Within PBEsol, AsGa2InN2 (space group P3m1, #156) (biaxially strained by -1% in the (11-20) plane) is found to have a volume of 16.1 Å³ per atom.
Within SevenNet-l3i5 (machine-learned potential), C8Si7Sn (space group P3m1, #156) (under uniaxial strain of -3% in the [11-20] direction) is found to have a volume of 11.0 Å³ per atom.
NbCo2Mo (space group P4mm) was studied in PBEsol, where its volume equals 13.3 Å³ per atom.
As measured, unstrained Ag3Sn (Pmmn) has a volume of 18.49 Å³/atom (diffraction). Within PBE, ε-Ag3Sn (biaxially strained by +0.8% in the (010) plane) is found to have a volume of 19.6 Å³ per atom.
BaHSiY (space group P-6m2, #187) was studied in PBE, where its volume equals 25.2 Å³ per atom.
Within MACE-MPA-0 (machine-learned potential), LiNiSn2 (space group P-3m1, #164) is found to have a volume of 20.5 Å³ per atom.
C2N2NbW3 (space group Pmm2, #25) was studied in PBEsol, where its volume equals 10.3 Å³ per atom.
Experimentally, PdSn (Pnma) has a volume of 18.74 Å³/atom (diffraction). PdSn (space group Pnma) was studied in SevenNet-l3i5 (machine-learned potential), where its volume equals 20.0 Å³ per atom.